Simulation summary

HSE run on VO2 in P-1, (010) surface, 15.0 Å film finished: largest spin moment on one atom = 1.556 μB
HSE run on In₂Al₄P₅Sb in P3m1, no. 156, neutral Cu in an interstitial position, 36 atoms per supercell finished: largest spin moment on one atom = 0.076 μB
HSE run on SrAgVTe3 in P21/m finished: largest spin moment on one atom = 2.144 μB
r²SCAN+rVV10 run on InCrO₂ in R3̄m, no. 166 finished: largest spin moment on one atom = 2.593 μB
HSE12s run on NaMnCl3 in R-3, (10-11) surface, 16.2 Å film (remark: doubtful: the result may have an error that comes from the set-up or the analysis) finished: largest spin moment on one atom = 4.663 μB
r²SCAN run on CaSb₂O₄ in C2/m, no. 12, neutral H in an interstitial position, 28 atoms per supercell finished: largest spin moment on one atom = 0.093 μB
r²SCAN+D3(BJ) run on VPt₂SSe₅ in Cm, no. 8, atomically thin sheet, 1 ML finished: largest spin moment on one atom = 1.250 μB
GGA-PBEsol run on LiSrCrF6 in P312, neutral Sr interstitial, 27-atom cell (remark: doubtful: two programs disagree under PBEsol) finished: largest spin moment on one atom = 2.890 μB
r²SCAN run on ilmenite-type nickel titanium oxide, Mo-on-Ni substitution, substitution level 1/8 (remark: not the ground state; doubtful: the result may have an error that comes from the set-up or the analysis) finished: largest spin moment on one atom = 1.788 μB
HISS run on VPt2S4Te2 in C2/m finished: largest spin moment on one atom = 1.879 μB
HSE run on HP2-SiS2 in P21/c, W substituting for Si (site 1 of 3), 1 in 12 (remark: doubtful) finished: largest spin moment on one atom = 1.160 μB
PBEsol+U run on plutonium(III) oxybromide in P4/nmm, no. 129, (100) surface, 4.0 Å thick layer finished: largest spin moment on one atom = 4.213 μB
GGA-PBEsol run on nickel(II) molybdate in Cmcm, no. 63, (110) surface, 9.4 Å thick layer finished: largest spin moment on one atom = 1.579 μB
rVV10 run on HMnCl₃ in P1̄, no. 2 (remark: not the ground state) finished: largest spin moment on one atom = 4.447 μB
r²SCAN run on H2MnPCO6 in C2/m finished: largest spin moment on one atom = 4.423 μB
r²SCAN+rVV10 run on MgInF₅ in C2/c, no. 15, neutral vacancy on the F sublattice (site 1 of 3), 28 atoms per supercell (remark: doubtful: differences from other cells or methods may come from unequal k-meshes, smearings or other settings) finished: largest spin moment on one atom = 0.138 μB
r²SCAN run on Sr₂ScRuO₆ in C2/m, no. 12, neutral vacancy on the Sr sublattice, 30 atoms per supercell (remark: not the ground state) finished: largest spin moment on one atom = 1.438 μB
r²SCAN run on dipotassium hexafluoromanganate in Fm3̄m, no. 225 finished: largest spin moment on one atom = 2.572 μB
DFT-LDA run on Rb₂KMnF₆ in I4/m, no. 87 finished: largest spin moment on one atom = 3.814 μB
GGA-PBEsol run on manganese(IV) oxide in Fd3̄m, no. 227 (remark: not the ground state) finished: largest spin moment on one atom = 2.600 μB; vs measured: MnO2 (P42/mnm): ordered moment = 2.34 μB (for Mn)
r²SCAN run on Sr2AlNbO6 in Fm-3m, Zn substituting for Al, 1 in 4 finished: largest spin moment on one atom = 0.177 μB
HISS run on Sr₂MnTeO₆ in I4/m, no. 87, (100) surface, 11.2 Å thick layer (remark: not the ground state) finished: largest spin moment on one atom = 3.467 μB
r²SCAN run on Cr6MnFe in P4/mmm, Ni substituting for Fe, 1 in 4 (remark: doubtful) finished: largest spin moment on one atom = 3.436 μB
LDA+U run on NiBi₂F₈ in C2/m, no. 12, atomically thin sheet, N = 2 layers (remark: not the ground state) finished: largest spin moment on one atom = 1.803 μB